| crystal | symmetry | case | experiment | functional | cell volume per atom [A^3/atom] |
|---|---|---|---|---|---|
| YCd₂AsO₆ | R3 | - | - | HSE06 | 12 |
| Cs₂NaLiTe₂ (cesium sodium lithium telluride) | P4̄m2 | - | - | WC | 37 |
| ScTe (scandium monotelluride) | P4/nmm | - | ScTe (P63/mmc): volume 24.71 Å³/atom (293 K, diffraction) | PET-OMAD-S (machine-learned potential) | 24 |
| BeBiO₃ (beryllium bismuth oxide) | R3 | - | - | MS0 | 13 |
| Nb₃C₂As | P6₃/mmc | - | - | PET-OMat-S (machine-learned potential) | 13 |
| ordered Ga₀.₂₅Al₀.₇₅Bi | P4̄m2 | - | - | AM05 | 32 |
| stannite-type copper cadmium tin selenide | - | - | volume 24.26 Å³/atom (diffraction) | BLYP | 27 |
| CaCd₂Sb₂ (calcium cadmium antimonide) | P3̄m1 | - | volume 28.44 Å³/atom (diffraction) | r²SCAN | 29 |
| Pb₃Zn₂S₂Te₃ | Cm | - | - | MACE-MPA-0 (machine-learned potential) | 32 |
| Y₃Ir₂Zn intermetallic | P4/mmm | - | - | r²SCAN | 21 |
| TiMoRu3Ni3 | P4mm | - | - | LDA | 12 |
| SeP2O6F2 | P-3 | - | - | SevenNet-l3i5+D3(BJ) (machine-learned potential) | 13 |
| BaMg₂AgIn intermetallic | I4mm | - | - | vdW-DF | 30 |
| ordered InAs₀.₈Sb₀.₂ | R3m | - | - | r²SCAN | 30 |
| Lu₂Ti₂O₇ (lutetium titanate) | C2/m | uniaxial [001] strain of +3% | - | r2SCAN+SOC | 14 |
| Rb₂SeBr₄ | I4/mmm | - | - | PBEsol | 37 |